First-principles data

1. MgCdTe2 (Pmc21): HSE06+SOC calculated largest eigenvalue gap in the neighborhood of the Fermi level 2.124 eV, calculated HOMO-LUMO gap 2.124 eV
2. Ta₂ZnN₄ (Fd3̄m), S atom occupying a N lattice site, 1 in 32: r²SCAN calculated largest eigenvalue gap in the neighborhood of the Fermi level 0.872 eV, calculated HOMO-LUMO gap 0.000 eV
3. hexagonal InGaO3 (P63/mmc), Ir substituting for In, 1 in 8: HSE calculated largest eigenvalue gap in the neighborhood of the Fermi level 1.619 eV, calculated HOMO-LUMO gap 1.571 eV [experiment: undoped InGaO3 (β-Ga2O3 type, C2/m): band gap 3.3 eV (approximate)]
4. Ta₂SrK₂O₇ (I4/mmm), P atom occupying an O lattice site (site 1 of 3), 1 in 14: HSE calculated largest eigenvalue gap in the neighborhood of the Fermi level 1.354 eV, calculated HOMO-LUMO gap 0.000 eV [experiment: undoped Ta2SrK2O7 (I4/mmm): band gap 3.8 eV (powder, diffuse reflectance)]
5. rock-salt CdS (Fm-3m), V substituting for Cd, 12.5% V: revPBE0 (remark: doubtful) calculated largest eigenvalue gap in the neighborhood of the Fermi level 1.621 eV [experiment: undoped CdS (P63mc): band gap 2.5 eV (298 K)]
6. TeOSe (P2₁/m), neutral O vacancy, 24-atom cell: r²SCAN+D3(BJ)-ATM calculated largest eigenvalue gap in the neighborhood of the Fermi level 1.114 eV, calculated HOMO-LUMO gap 1.114 eV
7. SnCrRbSe₄ (Pm): HSE calculated largest eigenvalue gap in the neighborhood of the Fermi level 0.685 eV, calculated HOMO-LUMO gap 0.685 eV, maximum local spin moment 3.158 μ_B
8. Mg3BN3 (P4/mmm), Re substituting for Mg (4-fold site), 1 in 24: DD-PBE0 (remark: doubtful: the moment doesn't fit the electron count, so bands are partly filled on this k-mesh) calculated largest eigenvalue gap in the neighborhood of the Fermi level 1.369 eV, calculated HOMO-LUMO gap 0.000 eV, net spin magnetic moment per cell 2 μ_B, maximum local spin moment 1.600 μ_B
9. ZnMgSe₂ (Cm), neutral Se vacancy (next to 4 Zn), under +0.8% of biaxial strain in the (10-10) plane ({211} on the underlying cubic axes), 32-atom cell: HSE calculated largest eigenvalue gap in the neighborhood of the Fermi level 2.184 eV, calculated HOMO-LUMO gap 2.184 eV
10. SbAsS₃ (Pnma), Hg atom occupying a Sb lattice site, 1 in 8: rVV10 calculated largest eigenvalue gap in the neighborhood of the Fermi level 1.199 eV, calculated HOMO-LUMO gap 0.000 eV [experiment: SbAsS3 (amorphous): optical gap 1.93 eV (film, 298 K, indirect allowed Tauc fit, as-prepared, optical transmission)]
11. B₂S₂O₉, neutral O vacancy (site 5 of 5) in a sheet, 52-atom cell: r²SCAN calculated largest eigenvalue gap in the neighborhood of the Fermi level 6.522 eV, calculated HOMO-LUMO gap 6.522 eV
12. Zn₃BeTe₄ (P4̄3m): GW (G₀W₀@r²SCAN) calculated largest eigenvalue gap in the neighborhood of the Fermi level 2.812 eV, calculated HOMO-LUMO gap 2.812 eV
13. orthorhombic CaGeO₃ perovskite: DD-r²SCANH calculated largest eigenvalue gap in the neighborhood of the Fermi level 5.011 eV, calculated HOMO-LUMO gap 5.011 eV
14. K₂MgH₄Cr₂O₁₀ (P1̄), S atom occupying an O lattice site (site 2 of 5), 1 in 20: HSE calculated largest eigenvalue gap in the neighborhood of the Fermi level 3.255 eV, calculated HOMO-LUMO gap 3.255 eV
15. HfSnSi₂O₇ (C2), B atom occupying a Si lattice site, 16.7% B: r²SCAN0 (remark: doubtful) calculated largest eigenvalue gap in the neighborhood of the Fermi level 2.618 eV
16. SnGe₆Se₃Te₄ (Cm), neutral Te vacancy (site 1 of 4), 42-atom cell: HSE calculated largest eigenvalue gap in the neighborhood of the Fermi level 0.239 eV, calculated HOMO-LUMO gap 0.239 eV